Calculated properties

With PBEsol, we obtain for tetragonal ZrCo₄Al₅ intermetallic (space group #123) a near-Fermi-level density of states (DOS, window half-width ≈ 0.2 eV) of 0.465 states/eV per atom.
Calculations on orthorhombic cesium thallium bromide Cs₂TlBr₃ (space group #71) with RS-DDH yield a calculated E_g^dir of 5.711 eV.
Calculations on trigonal NaAgBaFeV₂O₈ (space group #156) with HSE06 yield a length of lattice vector a of 5.527 Å, a c lattice constant of 6.953 Å, a ρ_calc of 5.000 g cm⁻³ and a mean NN distance of 1.884 Å.
With r2SCAN, we obtain for monoclinic In₅AlP₄Sb₂ (space group #8) (remark: doubtful: the gap is so narrow that the bands may be crossed or inverted) a calculated energy gap of 0.14 eV.
With MS2, we obtain for orthorhombic scandium lithium silver sulfide Sc₂LiAgS₄ (space group #46) (on the lattice of Sc2LiAgSe4) a calculated E_g^dir of 1.393 eV.
With r2SCAN, we obtain for hexagonal hafnium scandium nitride Hf₂ScN (space group #194) (+3% biaxial strain in the (10-10) plane, other dimensions held) a near-Fermi-level density of states (DOS, window half-width ≈ 0.2 eV) of 0.913 states/eV per atom and an average in-plane stress (σ_xx + σ_yy)/2 (tensile > 0) of 8.146 GPa.
With HSE06, we obtain for monoclinic In₂Ga₂STe₅ (space group #8) a formation enthalpy of -0.44 eV atom⁻¹.
With PET-OMat-S (machine-learned potential), we obtain for Mn2CoGa3 (space group P4/mmm) an average volume per atom of 13.0 Å³/atom.
Calculations on CuInSiTe4 (space group I-4) with PBEsol+D3(BJ) yield a VRH shear modulus G of 17.42 GPa, a Hill-averaged Young's modulus of 45.54 GPa, an elastic constant C11 of 59.80 GPa, an elastic constant C12 of 21.51 GPa and an elastic constant C13 of 35.53 GPa.
Calculations on tetragonal CsRbCd₂Bi₂ intermetallic (space group #99) (on the lattice of CsRbMg2Bi2) with HSE06 yield a near-Fermi-level density of states (DOS, window half-width ≈ 0.2 eV) of 0.053 states/eV per atom.
With SevenNet-0 (machine-learned potential), we obtain for orthorhombic zinc tin lead arsenide Zn₂SnPbAs₄ (space group #40) a lowest optical phonon frequency at Γ (imaginary shown as negative) of 31.49 cm⁻¹.
With MACE-MPA-0+D3(BJ) (machine-learned potential), we obtain for SrCa3Ti4O12 (space group Amm2) (remark: without LO-TO splitting) a highest phonon wavenumber at q = 0 (without LO–TO splitting) of 824 cm⁻¹.
With PET-OMat-S (machine-learned potential), we obtain for CaIr2Al7 (space group I4/mmm) an elastic constant C44 of 43.43 GPa, a Poisson's ratio (Hill) of 0.284, a speed of sound (longitudinal, polycrystalline) of 5.037 km s⁻¹, an isotropic aggregate V_S of 2.765 km s⁻¹ and a Debye temperature from elastic wave velocities of 348.7 K.
Calculations on hexagonal yttrium ruthenium silicide YRu₃Si₂ (space group #191) (+1% biaxial strain in the (10-10) plane) with PET-MAD-S 1.6 (machine-learned potential) yield an energy difference ΔE with respect to the unstrained lattice of 3.145 meV/atom and an average in-plane stress (σ_xx + σ_yy)/2 (tensile > 0) of 3.232 GPa.
Calculations on chalcopyrite AgAlSe₂ (space group #122) with r2SCAN yield an average volume per atom of 24.6 Å³/atom. Measurements on AgAlSe2 (I-42d) find a volume of 23.83 Å³/atom (diffraction).
Calculations on LuFe2CoC (space group P4/mmm) with PBEsol yield a near-E_F spin polarization of -44.69 % and a largest atomic spin magnetic moment of 0.880 μ_B.
Calculations on cubic NaSrHfNbO₆ (space group #216) (+3% biaxial strain in the (001) plane, other dimensions held) with SevenNet-0+D3(BJ) (machine-learned potential) yield an energy difference ΔE with respect to the unstrained lattice of 30.77 meV/atom and an average in-plane stress (σ_xx + σ_yy)/2 (tensile > 0) of 11.46 GPa.
Calculations on cubic CTe₂ (space group #205) with evGW0@r2SCAN yield a calculated E_g^dir of 2.740 eV.
Calculations on hexagonal MgZnSn intermetallic (space group #194) with PET-OMat-S (machine-learned potential) yield a formation enthalpy of -0.05 eV atom⁻¹.
With r2SCAN+D3(BJ), we obtain for triclinic C₁₀H₆S₂ (space group #2) a calculated E_g^dir of 2.573 eV.
Calculations on monoclinic GeSnO₄ (space group #5) with PBEsol (remark: doubtful) yield a harmonic mean of the directional hole effective masses of 4.735 m₀.
Calculations on monoclinic NaGaBi intermetallic (space group #12) (+2.4% shear strain between [100] and [010]) with PBEsol yield a near-Fermi-level density of states (DOS, window half-width ≈ 0.2 eV) of 0.125 states/eV per atom, an energy difference ΔE with respect to the unstrained lattice of 0.362 meV/atom and a tangential stress of 0.175 GPa.
With r2SCAN, we obtain for monoclinic In₂ZnSiO₄ (space group #12) an average volume per atom of 12.1 Å³/atom.
With r2SCAN, we obtain for rhombohedral zinc mercury telluride ZnHg₆Te₇ (space group #160) an average volume per atom of 34.6 Å³/atom.